Simulation summary

Compound; Symmetry; System; lab value; Functional; Remark; Calculated Eg^dir [eV]
InGaS2; P63mc; sheet, 3 layers; -; r²SCAN+D4; -; 1.484
CsC2N5; C2/c; -; -; r2SCAN; -; 4.689
Cd3HgS2Se2(11-20); R3m; film thickness 8.4 Å; -; HSE12; -; 2.398
Li4SeO5; C2/c; -; -; TASK; -; 4.592
CsAuC2; P4/mmm; (110) surface, 6.7 Å film; -; HSE06; -; 3.021
Sn3Ge2Si(010); Cm; H-capped slab of thickness 4.3 Å; -; HSE06; -; 2.663
CaMgF4(010); C2/c; film thickness 10.8 Å; -; HSE06; -; 8.811
MgCd2S3; -; (10-10)-oriented film, ~10 Å thick ({211} of the parent cubic lattice); -; HSE06; -; 1.468
CaScCuSe3; P21/m; (001) surface, 16.9 Å film; -; HSE06; -; 1.353
Ga2Si2O7(010); P21/c; film thickness 14.1 Å; -; PBEsol; -; 2.864
BaSr3S4; P4/mmm; (110) surface, 15.2 Å film; -; HSE06; -; 3.266
SnGeS2Se2; Cm; -; -; r²SCAN+D3(BJ); -; 0.808
SnPO3F; P21/c; two-dimensional structure, 2L; -; LDA; -; 3.499
Sr2MgSb2(100); Cmc21; film thickness 7.1 Å; -; HISS; -; 0.886
Ca2CdBi2(100); Cmc21; film thickness 9.5 Å; -; HSE03+SOC; -; 0.167
Mg2CuInS4(100); I-42m; film thickness 5.6 Å; -; r2SCAN; -; 1.538
Pb2SeTe(110); P2/m; film thickness 11.5 Å; bulk PbSe0.5Te0.5 (alloy, Fm-3m): band gap 0.3 eV (300 K, optical gap); PBEsol; -; 0.582
MgZn2Se3; I-4m2; (100) surface, 6.1 Å film; -; HSE06; -; 3.033
MgCuP; P4/nmm; -; -; sX-LDA; doubtful: the gap is so narrow that the bands may be crossed or inverted; 0.906
MgGaAs; C2; (100) surface, 11.1 Å film; -; HSE12s; -; 0.465
NbSe2I2; C2/m; -; -; rev-vdW-DF2; -; 0.943
La2CoAlO6; R-3; -; -; HISS; -; 5.156
Zr2N2O(100); I4/mmm; film thickness 10.0 Å; -; HSE06; -; 3.565
CaMgSbI; R-3m; -; -; rMS-RPBEl; -; 2.388
Fr2Na3Br5; C2/m; -; -; rMS-RPBEl; -; 4.663
Sc2PtSn(010); P21/m; film thickness 4.4 Å; -; PBEsol; doubtful: the gap is so narrow that the bands may be crossed or inverted; 0.031
Sc2PAs(11-20); R-3m; film thickness 3.8 Å; -; HISS; -; 2.104
Cu2MoSe4; I-42m; sheet, 1 layer; -; HSE06; -; 2.135
HgZn2Se3; Cc; -; -; HSE06; -; 1.351
BiAs3S6; P21/m; two-dimensional structure, 2L; -; HSE12; -; 1.705
Cd3ZnS3Te(11-20); P3m1; film thickness 10.3 Å; -; PBEsol; -; 1.239
FrAt(110); Pm-3m; film thickness 13.2 Å; -; TASK; doubtful: the result may have an error that comes from the set-up or the analysis; 4.762